compound & space group & case & method & computed lowest direct band-gap energy E_dir [eV] & experimental value \\
\hline
Ta2AgLiO6 & R3 & - & HSE03 & 3.537 & - \\
tungsten sulfoselenide & P-6m2 & - & HSE06@PBE & 2.009 & WSeS (alloy, P63/mmc): optical gap = 1.77 eV (1 layer, micro-photoluminescence peak) \\
PZT 50/50 & I4/m & - & r2SCAN & 2.620 & - \\
ScGe2NbO6 & Amm2 & under biaxial strain of -1% in the (001) plane & PBE & 2.931 & - \\